{"compound": "Ge8S2Se5Te", "space_group": "Pm", "system": "+2% uniaxial strain along [100], other dimensions held", "method": "rev-vdW-DF2", "mean distance to the nearest neighbour [Å]": 2.552, "shortest distance from Te to its first shell of neighbours [Å]": 2.758, "longest distance from Te to its first shell of neighbours [Å]": 2.791}
{"compound": "Fe₂CoMn", "space_group": "R3m, no. 160", "method": "PET-OMat-S (machine-learned potential)", "volume [Å³/atom]": 10.4}
{"compound": "gallium", "space_group": "Cmcm, no. 63", "method": "PBEsol", "remark": "doubtful", "lattice constant b [Å]": 8.053, "experiment": "a = 2.9, b = 8.13, c = 3.17 Å (257 K, diffraction, on the paper's own axes)"}
{"compound": "Li₂TaNbO₆", "space_group": "P4/mmm, no. 123", "method": "PBE", "mean electron mass [m_e]": 0.40}